Computed values

PBEsol predicts that C [Fd-3m] has a bulk modulus K of 451 GPa. Experiment gives C (Fd-3m) a bulk modulus of 442 GPa (cubic, 298 K).
rVV10 predicts that MnP-type NiSi [Pnma] has a bulk modulus K of 158 GPa. When it is measured, the bulk modulus is 165 GPa (powder, 300 K, synchrotron X-ray diffraction in a diamond anvil cell).
rev-vdW-DF2 gives half-Heusler HfNiSn [F-43m] a bulk modulus K of 133 GPa.
HSEsol, Reuss's bound, as under hydrostatic pressure predicts that tetragonal Br5CsPb2 has a bulk modulus K of 13 GPa. Experimentally, it has a bulk modulus of 11.5 GPa (tetragonal layered, high-pressure diffraction).